Computed values

crystal	symmetry	theory	result	expt.
Ti2Zr3WC3	P3m1	PBEsol	ρ_calc 7.396 g cm⁻³; average nearest-neighbor distance ⟨dNN⟩ 2.183 Å; length of lattice vector a 3.162 Å; unit cell dimension c 15.28 Å; mean distance d_avg of the 3 nearest atoms from the Zr site 2.257 Å	-
orthorhombic Al3Ni2Ta	Cmmm	r2SCAN	ρ_calc 7.728 g cm⁻³; average nearest-neighbor distance ⟨dNN⟩ 2.590 Å; length of lattice vector a 3.843 Å; b-axis length 11.51 Å; unit cell dimension c 3.685 Å; mean distance d_avg of the 12 nearest atoms from the Ni site 2.662 Å	-
tetragonal BCRhY	P4/nmm	r2SCAN	ρ_calc 6.734 g cm⁻³; average nearest-neighbor distance ⟨dNN⟩ 1.903 Å; length of lattice vector a 3.695 Å; unit cell dimension c 7.751 Å; mean distance d_avg of the 4 nearest atoms from the Rh site 2.222 Å	-
hexagonal PtRh5	P-62m	r2SCAN	ρ_calc 13.99 g cm⁻³; average nearest-neighbor distance ⟨dNN⟩ 2.701 Å; length of lattice vector a 4.697 Å; unit cell dimension c 4.408 Å; mean distance d_avg of the 12 nearest atoms from the Rh site 2.707 Å	-
Pd2InTi	P4/mmm	r2SCAN	ρ_calc 9.334 g cm⁻³; average nearest-neighbor distance ⟨dNN⟩ 2.741 Å; length of lattice vector a 3.249 Å; unit cell dimension c 6.329 Å; mean distance d_avg of the 8 nearest atoms from the Ti site 2.688 Å	-
Mg3Pt2Cu	P4/mmm	r2SCAN	ρ_calc 9.484 g cm⁻³; average nearest-neighbor distance ⟨dNN⟩ 2.713 Å; length of lattice vector a 3.033 Å; unit cell dimension c 10.02 Å; mean distance d_avg of the 14 nearest atoms from the Pt site 2.898 Å	-
SiGe2P3	P-1	r²SCAN+D3(BJ)	ρ_calc 3.471 g cm⁻³; average nearest-neighbor distance ⟨dNN⟩ 2.282 Å; length of lattice vector a 6.209 Å; b-axis length 6.209 Å; unit cell dimension c 7.906 Å; mean bond length at the Si site for 4-fold coordination 2.288 Å	-
tetragonal AlSr4Zn	P4/mmm	r2SCAN	ρ_calc 3.219 g cm⁻³; average nearest-neighbor distance ⟨dNN⟩ 3.388 Å; length of lattice vector a 3.979 Å; unit cell dimension c 14.43 Å; Sr-site bond distance averaged over the first neighbor shell 3.794 Å	-
tetragonal Cd2N4SiSn	I-4	PBEsol	ρ_calc 6.589 g cm⁻³; average nearest-neighbor distance ⟨dNN⟩ 1.921 Å; length of lattice vector a 4.904 Å; unit cell dimension c 8.963 Å; mean distance d_avg of the 4 nearest atoms from the Cd site 2.253 Å	-
rhombohedral Hg2Pb3Se5	R3m	r2SCAN	ρ_calc 6.696 g cm⁻³; average nearest-neighbor distance ⟨dNN⟩ 2.774 Å; length of lattice vector a 4.362 Å; unit cell dimension c 64.00 Å; mean distance d_avg of the 4 nearest atoms from the Pb site 2.987 Å	-
orthorhombic Se2Si	-	r²SCAN+D3(BJ)	ρ_calc 3.682 g cm⁻³; average nearest-neighbor distance ⟨dNN⟩ 2.281 Å; length of lattice vector a 5.944 Å; unit cell dimension c 5.839 Å; mean bond length at the Se site for 2-fold coordination 2.281 Å	density 3.65 g/cm³, a = 5.76, b = 6.03, c = 9.76 Å (diffraction, on the paper's own axes)
cubic CsP2V	Fd-3m	r2SCAN	ρ_calc 3.151 g cm⁻³; average nearest-neighbor distance ⟨dNN⟩ 2.692 Å; length of lattice vector a 10.12 Å; mean distance d_avg of the 2 nearest atoms from the P site 2.191 Å	-
tetragonal Au2Ca2F2SeTe	P4mm	r2SCAN	ρ_calc 7.673 g cm⁻³; average nearest-neighbor distance ⟨dNN⟩ 2.615 Å; length of lattice vector a 4.033 Å; unit cell dimension c 9.561 Å; mean distance d_avg of the 8 nearest atoms from the Au site 2.865 Å	-
orthorhombic Br3ClCsMgRb	Imm2	r2SCAN	ρ_calc 3.609 g cm⁻³; average nearest-neighbor distance ⟨dNN⟩ 2.884 Å; length of lattice vector a 5.075 Å; b-axis length 5.369 Å; unit cell dimension c 17.49 Å; mean nearest-neighbor distance dNN(Cl) 2.537 Å	-
rhombohedral Ba3O8Sb2	R-3m	r2SCAN	ρ_calc 5.704 g cm⁻³; average nearest-neighbor distance ⟨dNN⟩ 2.049 Å; length of lattice vector a 6.069 Å; unit cell dimension c 21.45 Å; mean distance d_avg of the 4 nearest atoms from the Sb site 1.879 Å	-
Bi3SbGe2O10	P1	r2SCAN	ρ_calc 7.479 g cm⁻³; average nearest-neighbor distance ⟨dNN⟩ 1.935 Å; length of lattice vector a 5.364 Å; b-axis length 5.504 Å; unit cell dimension c 8.354 Å; mean bond length at the Bi site for 6-fold coordination 2.387 Å	-